PBEsol gives wurtzite gallium(III) phosphide (+1% uniaxial strain along [11-20]) a cell length a of 3.832 Å, a lattice parameter c of 6.307 Å, a calculated density of 4.144 g cm⁻³, an average distance from each atom to its closest neighbor of 2.351 Å, a shortest P–neighbor distance in the first coordination shell of 2.351 Å and a distance from P to its farthest first-shell neighbor of 2.362 Å. In experiments on GaP (P63mc), a = 3.839, c = 6.34 Å (nanostructure, powder X-ray diffraction). In experiments on unstrained GaP (zincblende, F-43m), the density is 4.13 g/cm³ (300 K).

LDA gives Na (I4/mmm) a density of states within about 0.2 eV of the Fermi energy of 0.432 states/eV per atom, an average Fermi velocity of 10.99 10⁵ m/s, a Hill-averaged shear modulus GH of 3.10 GPa, a Hill-averaged Young's modulus of 8.35 GPa, an elastic stiffness coefficient c11 of 10.23 GPa and an elastic stiffness coefficient c12 of 8.59 GPa. When Na (Im-3m) is measured, the shear modulus is 2.53 GPa. When Na (bcc, Im-3m) is measured, the Young's modulus is 6.8 GPa (298 K).

PET-OMat-S (machine-learned potential) gives V2HfCN2 (I4/mmm) a volume per atom of 10.2 A^3/atom.

GW (G₀W₀@PBE) gives the hafnium zirconium oxide HfZr3O8 (P-4m2, #115) a calculated smallest direct gap of 5.716 eV.

MACE-MPA-0+D3(BJ) (machine-learned potential) predicts that the yttrium lutetium aluminum oxide YLuAl2O6 (P-3m1, #164) has a Hill-averaged shear modulus GH of 86.03 GPa, a Hill-averaged Young's modulus of 222.2 GPa, an elastic stiffness coefficient c11 of 246.0 GPa, an elastic stiffness coefficient c12 of 121.2 GPa, an elastic stiffness coefficient c13 of 148.4 GPa and an elastic stiffness coefficient c33 of 285.8 GPa.

MACE-MPA-0+D3(BJ) (machine-learned potential) predicts that LaLuO3 (lanthanum lutetium oxide) (C2/m, #12) (remark: without LO-TO splitting) has a highest phonon wavenumber at q = 0 (without LO–TO splitting) of 547 1/cm.

MACE-MPA-0 (machine-learned potential) predicts that the tantalum niobium nitride Ta5Nb5N12 (P321, #150) has a ΔHf of -1.15 eV atom⁻¹.

LAK gives SnGe (P63mc) (remark: doubtful: it includes the strain energy of another functional's geometry) a ΔE (vs. I-4m2 phase) of -389.1 meV/atom.

r2SCAN predicts that LuAlO3 (LuAP) (Cm, #8) has a ΔHf of -3.39 eV atom⁻¹.

PBE0@PBE predicts that the indium gallium aluminum oxide InGa2AlO6 (Cm, #8) (+0.5% biaxial strain in the (100) plane) has a calculated smallest direct gap of 4.530 eV.

GW (G₀W₀@PBE) gives TiS3 (P21/m) (+1.5% biaxial strain in the (001) plane) a calculated smallest direct gap of 1.047 eV. Measurements on unstrained TiS3 (P21/m) find a band gap of 0.9 eV (77 K, photocurrent spectroscopy).

PBE gives La10Ge3Si3 (P-62m, #189) a ΔHf of -0.62 eV atom⁻¹.

PBEsol gives Ag2I3 (R-3c) (remark: without LO-TO splitting) a highest phonon wavenumber at q = 0 (without LO–TO splitting) of 126 1/cm.

PBE predicts that α-titanium (P6_3/mmc, #194) has a volume per atom of 17.4 A^3/atom. In the lab, Ti (P63/mmc) shows a volume of 17.64 Å³/atom (diffraction).

SevenNet-0 (machine-learned potential) gives BaSb2O6 (barium antimonate) (P-31m, #162) (-0.8% biaxial strain in the (0001) plane) a volume per atom of 16.2 A^3/atom. In the lab, unstrained BaSb2O6 (P-31m) shows a volume of 15.59 Å³/atom (294 K, diffraction).

WC predicts that RuSn2 (I4/mcm) (at 20 GPa) has a calculated band gap Eg of 0.00 eV.